First-principles data

With r2SCAN-L, we obtain for neutral vanadium on the silicon site in tetragonal Zr$_{2}$VSi$_{2}$ (space group No. 127) (30-atom cell) a density of states within about 0.4 eV of the Fermi energy of 0.777 states/eV per atom.

Calculations on the (010) facet of monoclinic AuGaS$_{2}$ (space group No. 9) (4.2 Å film) with DFT (r2SCAN) yield an IP of 5.70 eV.

Calculations on lead substituting for aluminum (Pb$_{Al}$) in rhombohedral CuAlSe$_{2}$ (space group No. 160) (1 in 7) with DFT (PBEsol) yield a density of states within about 0.4 eV of the Fermi energy of 0.178 states/eV per atom.

Calculations on monoclinic La$_{2}$Ni (space group No. 12) with DFT (r2SCAN) (remark: doubtful: it relaxed to a cell whose proportions differ from the given one's by over 8%) yield a Debye temperature derived from elastic moduli of 148.3 K.

With DFT (r2SCAN), we obtain for neutral interstitial hydrogen (H$_{i}$) in tetragonal Hf$_{4}$NbN$_{4}$ (space group No. 87) (36-atom cell) a density of states within about 0.4 eV of the Fermi energy of 0.273 states/eV per atom.

Calculations on the (010) facet of monoclinic MgCdSSe (space group No. 8) (4.2 Å film) with hybrid DFT (HSE06) yield an IP of 6.86 eV.

Calculations on Ti substituting for In in InGa3As2Sb2 (space group C2) (1 in 4) with hybrid DFT (HSE06) yield an energy of substitution of 0.24 eV.

With DFT (PBEsol), we obtain for neutral interstitial hydrogen (H$_{i}$) in rhombohedral SnGe$_{14}$Si (space group No. 160) (48-atom cell) (remark: doubtful) a total magnetic moment per cell of 0.371 μ_B and a max. atomic spin moment m$_{s}$ of 0.012 μ_B.

With BEEF-vdW, we obtain for monoclinic WCu$_{4}$ (space group No. 6) a density of states within about 0.4 eV of the Fermi energy of 0.581 states/eV per atom.

With DFT (PBEsol), we obtain for a neutral arsenic vacancy (V$_{As}$) (next to 2 Al and 2 In) in tetragonal In$_{3}$Ga$_{2}$Al$_{2}$As$_{7}$ (space group No. 119) (28-atom cell) a calculated E$_{LUMO}$ − E$_{HOMO}$ of 0.000 eV.

Calculations on a nanosheet of O3-NiO$_{2}$ (2 layers) with rVV10 yield a conduction-band effective mass of 0.94 m0.

With DFT-LDA, we obtain for the (110) facet of tetragonal TaPt (space group No. 129) (14.2 Å film) a vacuum work function of 4.71 eV.

Calculations on Pt substituting for Zn in wurtzite ZnSe (space group P63mc) (1 in 18) with DFT-LDA yield a total magnetic moment per cell of 0.000 μ_B and a max. atomic spin moment m$_{s}$ of 0.000 μ_B.

With PET-OMat-S (machine-learned potential), we obtain for the (10$\bar{1}$0) facet of hexagonal Sc$_{3}$AgAl$_{3}$Ge$_{2}$ (space group No. 189) (5.8 Å film) a γ$_{surf}$ of 1.15 J/m².

With r2SCAN+rVV10, we obtain for tetragonal RhCo$_{2}$Ni$_{3}$Al$_{6}$ (space group No. 123) a density of states within about 0.4 eV of the Fermi energy of 0.366 states/eV per atom, a spin polarization ratio near the Fermi energy of 9.92 % and a max. atomic spin moment m$_{s}$ of 0.815 μ_B.

With rev-vdW-DF2, we obtain for the (100) facet of tetragonal LaScP (space group No. 139) (4.2 Å film) a vacuum work function of 2.93 eV.

Calculations on neutral sulfur on the selenium site (S$_{Se}$) in orthorhombic MoSSe (space group No. 51) (24-atom cell) with PBEsol+DMFT yield a long-time d-shell moment in the paramagnet (maximum over sites) of 0.083 μ_B and a highest instantaneous on-site magnetic moment of the d electrons of 1.743 μ_B.

With DFT (r2SCAN), we obtain for yttrium substituting for lanthanum (Y$_{La}$) in hexagonal La$_{2}$AuZnSi$_{2}$ (space group No. 187) (1 in 8) a density of states within about 0.4 eV of the Fermi energy of 0.595 states/eV per atom.

With DFT (r2SCAN), we obtain for the (100) facet of monoclinic Zn$_{2}$Ge$_{3}$O$_{8}$ (space group No. 12) (9.6 Å film) a CBM depth below vacuum of 3.36 eV.

With hybrid DFT (HSE06), we obtain for a (010) film of Nb3Ru (about 9 Å thick ({110} on the underlying cubic axes), with Mo for the outermost Nb) (remark: doubtful) a density of states within about 0.2 eV of the Fermi energy of 0.762 states/eV per atom.

Calculations on a nanosheet of monoclinic CuSe$_{2}$Cl (space group No. 14) (2 layers) with rVV10 yield a calculated direct band gap of 0.717 eV. Experimentally, bulk CuSe2Cl (P21/c) has a band gap of 1.45 eV.

Calculations on the (010) facet of monoclinic FeIr$_{5}$ (space group No. 8) (6.8 Å film) with HSE12s (remark: doubtful) yield a vacuum work function of 4.58 eV.

Calculations on the (11$\bar{2}$0) facet of trigonal AuInBi (space group No. 156) (7.0 Å film) with WC yield a vacuum work function of 4.18 eV.

With DFT (r2SCAN), we obtain for substitutional hafnium (Hf$_{W}$) (12-fold site) in A15 W (1 in 32) a density of states within about 0.4 eV of the Fermi energy of 0.436 states/eV per atom.